Simulation summary

[BEEF-vdW] Ta2CSeTe (P3m1): bulk modulus K = 46 GPa
[LDA] MgSbTe2Cl (C2/m): CBM effective mass = 0.18 m_e
[RPA@r2SCAN] V2TaHfC4 (C2/m): heat of formation = -0.65 eV/atom
[r2SCAN+rVV10] SnSi4C3Ge2 (Imm2): heat of formation = 0.23 eV/atom
[PET-OMat-S (machine-learned potential)] Ta3VMoC5 (Cm): bulk modulus K = 308 GPa
[WC] PdCr2Te6 (P-31m): density of electronic states g(E) within roughly 0.2 eV on either side of the Fermi level = 0.425 states/eV per atom, spin polarisation near the Fermi level = 35.54 %, maximum local spin moment = 2.491 Bohr magnetons, E_MCA (positive: easy axis, negative: easy plane) = 0.037 meV per atom, magnetocrystalline anisotropy energy density (positive for an easy axis) = 0.242 MJ/m³, orbital moment m_orb of the most strongly magnetic element = -0.002 Bohr magnetons
[PBEsol] MgLu2HfO6 (R3) (remark: doubtful): reciprocal of the direction-averaged inverse hole effective mass = 1.296 m_e
[MACE-MPA-0 (machine-learned potential)] Co2Sc (Fd-3m): bulk modulus K = 143 GPa
[r2SCAN+D4] thiophosphoryl fluoride (PSF3) (Pmn2_1), at 8 GPa: calculated minimum vertical band gap = 5.488 eV
[PBEsol] ordered PbSe0.5S1.5 (Cmmm): density of electronic states g(E) within roughly 0.4 eV on either side of the Fermi level = 0.064 states/eV per atom, energy relative to the ordered Fmm2 structure = -2.330 meV per atom
[PBEsol] Cu2PtSc (P4/mmm): Θ_D (elastic) = 271.3 K
[r2SCAN] GaV3C (Cmcm), at 6 GPa: a = 2.953 Å, b lattice parameter = 10.03 Å, unit cell dimension c = 7.884 Å, ρ = 6.673 g/cc, mean nearest-neighbour distance = 2.108 Å, d_min(C–first shell) = 1.998 Å
[PBEsol] LiBa2AgP2 (P-6m2): CBM effective mass = 0.46 m_e
[r2SCAN] InB3NP3 (Pm) (remark: doubtful): index of refraction n for 589 nm light = 2.924, optical extinction coefficient at a wavelength of 589 nm = 1.367
[SevenNet-0 (machine-learned potential)] NiCo3 (I4/mmm), +2% uniaxial strain along [110], other dimensions held: strain energy = 3.521 meV per atom, axial stress under uniaxial loading (tensile positive) = 5.237 GPa
[r2SCAN] α-Zn3P2 (P42/nmc), +2.4% uniaxial strain along [001], other dimensions held: mean nearest-neighbour distance = 2.353 Å, d_min(P–first shell) = 2.324 Å, distance from phosphorus to the furthest atom in its first coordination sphere = 2.628 Å
[r2SCAN] ordered Hf2NiAs0.75P0.25 (Cm), +1.5% biaxial strain in the (001) plane, other dimensions held: calculated bandgap = 0.00 eV
[r2SCAN+D4] β-gallium(II) sulfide (P6_3/mmc), +0.75% uniaxial strain along [11-20]: calculated minimum vertical band gap = 2.197 eV [measured: unstrained GaS (P63/mmc): smallest direct gap = 2.79 eV (powder, diffuse reflectance)]
[r2SCAN] Zr2Mo3WO16 (P1), +0.5% biaxial strain in the (001) plane: distance from tungsten to the furthest atom in its first coordination sphere = 2.054 Å, strain perpendicular to the (001) plane = -0.355 %
[HISS+SOC] C6H8As2 (P2_1/c), at 2 GPa: calculated bandgap = 1.88 eV
[PBEsol] NiFe2B (I-4), +4.5% uniaxial strain along [100], other dimensions held: calculated bandgap = 0.00 eV
[HSE06] NbLaBa2O6 (C2/m), +3% uniaxial strain along [010]: cell volume per atom = 16.2 A^3/atom [measured: unstrained NbLaBa2O6 (C2/m): volume = 15.61 Å³/atom (300 K, diffraction)]
[r2SCAN] CaLiBi (P63/mmc): CBM effective mass = 0.40 m_e
[r2SCAN] ordered Sn0.25Ge0.5Si0.25O2 (Cmmm): CBM effective mass = 0.28 m_e